{"compound": "rock-salt CsF", "system": "at 4 GPa", "observed": "CsF (Fm-3m) at ambient pressure: band gap = 10.0 eV", "method": "GW (G₀W₀@PBE)", "calculated band gap [eV]": 8.30}
{"compound": "WMoS2Se2", "space_group": "P-6m2", "observed": "WMoS2Se2 (alloy, P63/mmc): optical gap = 1.74 eV (nanostructure, UV-Vis absorbance)", "method": "PBE0", "calculated band gap [eV]": 2.05}
{"compound": "GeO4Si", "space_group": "C222_1, orthorhombic", "system": "+2% biaxial strain in the (001) plane", "method": "SCAN", "calculated band gap [eV]": 4.93}
{"compound": "H6O4PbZr3", "space_group": "Fm-3m, cubic", "system": "at 12 GPa", "method": "HSE06@PBE", "calculated band gap [eV]": 2.65}
{"compound": "PbSb2O6-type CaSb2O6", "space_group": "P-31m", "observed": "band gap = 3.6 eV (layered structure)", "method": "GW (G₀W₀@PBE)", "calculated band gap [eV]": 4.89}
{"compound": "GaGeSbTe4", "space_group": "I-4m2, tetragonal", "method": "HSE06", "calculated band gap [eV]": 0.00}
{"compound": "AlIn3O6", "space_group": "R3, rhombohedral", "system": "-3% biaxial strain in the (10-10) plane", "method": "PBE+D3(BJ)", "calculated band gap [eV]": 1.68}
{"compound": "La2NiO4", "space_group": "Fmmm", "observed": "La2NiO4 (phase not stated): band gap = 4.0 eV", "method": "r2SCAN", "remark": "doubtful: two programs disagree under PBEsol", "calculated band gap [eV]": 1.15}
{"compound": "wurtzite CdTe", "system": "+3% biaxial strain in the (0001) plane", "observed": "CdTe (P63mc): band gap = 1.47 eV (film, UV-Vis absorption)", "method": "revPBE", "calculated band gap [eV]": 0.49}
{"compound": "Pt2GeSi", "space_group": "Pmn21", "system": "+3.6% shear strain between [001] and [100]", "method": "MS2", "calculated band gap [eV]": 0.00}
{"compound": "Bi2LaLi3", "space_group": "P-3m1, trigonal", "system": "+1% biaxial strain in the (0001) plane", "method": "RPBE", "calculated band gap [eV]": 0.25}
{"compound": "As3GaIn2", "space_group": "Imm2, orthorhombic", "system": "on the lattice of In2GaP3", "method": "PBEsol", "calculated band gap [eV]": 0.38}
{"compound": "Bi2Cd3Cl8S2", "space_group": "C2/m, monoclinic", "method": "HSE06@PBE", "calculated band gap [eV]": 3.74}
{"compound": "SrMn2Sb2", "space_group": "P-3m1", "method": "r2SCAN", "remark": "not the ground state", "calculated band gap [eV]": 0.00}
{"compound": "Mg2ZnO3", "space_group": "P-3m1", "method": "HSE06@PBE", "calculated band gap [eV]": 5.27}
{"compound": "AuIn3", "space_group": "P4/mmm, tetragonal", "method": "r2SCAN", "calculated band gap [eV]": 0.00}
{"compound": "δ-AlHO2", "space_group": "Pmn2_1, orthorhombic", "system": "at 10 GPa", "method": "TPSS", "calculated band gap [eV]": 6.53}
{"compound": "AlGa3N4", "space_group": "P-43m, cubic", "system": "-2% biaxial strain in the (001) plane", "observed": "Al0.25Ga0.75N (alloy): optical gap = 4.2 eV (film, nanostructure, 10 K, approximate absorption edge, waveguide layer in GaN quantum dot heterostructure, photoluminescence excitation)", "method": "PBE0@PBE", "calculated band gap [eV]": 4.41}
{"compound": "3R-S2W", "space_group": "R3m, rhombohedral", "system": "-4.5% biaxial strain in the (0001) plane, other dimensions held", "observed": "unstrained S2W (3R, R3m): optical gap = 2.07 eV", "method": "MS2", "calculated band gap [eV]": 0.98}
{"compound": "O3PbZr", "space_group": "Amm2, orthorhombic", "method": "HSEsol", "calculated band gap [eV]": 3.59}
{"compound": "antiperovskite Ca3OSn", "system": "+6.75% shear strain between [001] and [110]", "method": "PBEsol", "calculated band gap [eV]": 0.00}
{"compound": "beta-GaSe", "space_group": "P6_3/mmc, hexagonal", "observed": "band gap = 2.0 eV", "method": "PBE+D3(BJ)", "calculated band gap [eV]": 0.84}
{"compound": "matlockite (ClFPb)", "space_group": "P4/nmm, tetragonal", "system": "at 4 GPa", "observed": "ClFPb (P4/nmm) at ambient pressure: band gap = 5.2 eV (single crystal, reflection spectroscopy)", "method": "HSE06@PBE", "calculated band gap [eV]": 4.41}
{"compound": "Cd2SeTe", "space_group": "P3m1, trigonal", "method": "MS2", "calculated band gap [eV]": 0.54}